Simulation summary

Q: What does LDA give for tetragonal HfTiSi in P4/nmm (+1.6% uniaxial strain along [110])?
A: The volume is 16.5 Å³/atom.

Q: What does PET-OMat-S+D3(BJ) (machine-learned potential) give for monoclinic InGa$_6$P$_4$Sb$_3$ in Cm?
A: The volume is 24.2 Å³/atom.

Q: What does r²SCAN give for orthorhombic ordered InAs$_{0.25}$Sb$_{0.75}$ in Pmm2 (+1% biaxial strain in the (001) plane)?
A: The volume is 33.8 Å³/atom.

Task: estimate the PET-OMat-S (machine-learned potential) result for tetragonal BaWO$_4$ (at 1.5 GPa).
Answer: volume 17.2 Å³/atom

Task: estimate the r2SCAN+rVV10 result for CsLiMgO2 in C2/m.
Answer: volume 15.0 Å³/atom

Q: What does HSE give for tetragonal Pd$_8$Te in I4/mmm (-1% uniaxial strain along [001])?
A: The volume is 15.5 Å³/atom.

Task: estimate the r2SCAN+D3(BJ) result for trigonal GaAlBAs$_3$ in P3m1 (at 7.5 GPa).
Answer: volume 18.2 Å³/atom

Q: What does PET-MAD-S 1.6 (machine-learned potential) give for cubic HgF$_2$ in Fm-3m?
A: The volume is 14.2 Å³/atom.
In experiments on it, the volume is 14.17 Å³/atom (diffraction).

Q: What does GFN1-xTB (tight binding) give for rhombohedral WS$_2$ (-1.2% uniaxial strain along [1-100]) (remark: doubtful: it relaxed to a cell whose proportions differ from the given one's by over 8%)?
A: The volume is 16.8 Å³/atom.
Experiment gives unstrained WS2 (R3m) a volume of 17.74 Å³/atom (diffraction).

Task: estimate the mBEEF result for tetragonal BeZnS$_2$ in P-4m2 (+1.5% uniaxial strain along [001]).
Answer: volume 17.2 Å³/atom

Task: estimate the HISS result for tetragonal V$_3$Cu$_2$ in I4/mmm (at 3 GPa).
Answer: volume 12.2 Å³/atom

Q: What does r²SCAN give for SnSi4Ge2C in Cm (-1.5% biaxial strain in the (001) plane)?
A: The volume is 18.9 Å³/atom.

Q: What does GGA-PBEsol give for tetragonal YZn$_2$Ge in P4/mmm (+0.8% biaxial strain in the (001) plane)?
A: The volume is 18.3 Å³/atom.

Q: What does r²SCAN give for rhombohedral KAlC$_2$O$_6$ in R-3?
A: The volume is 11.4 Å³/atom.

Task: estimate the r2SCAN-L result for hexagonal Ti$_2$PtPdGa$_2$ in P-6m2 (at 4 GPa).
Answer: volume 15.0 Å³/atom

Task: estimate the PET-OMat-S (machine-learned potential) result for cubic LuNi in Pm-3m.
Answer: volume 17.8 Å³/atom